We ran HSEsol on orthorhombic calcium zirconate and found that its bulk modulus is 172 GPa. As measured, CaZrO3 (Pnma) has a bulk modulus of 154 GPa (GdFeO3-type perovskite, isothermal, from high-pressure compression).

When orthorhombic antimony trisulfide is calculated with HSEsol, Reuss's bound, as under hydrostatic pressure, the bulk modulus is 21 GPa. Experiment gives it a bulk modulus of 27.2 GPa (300 K, synchrotron powder XRD).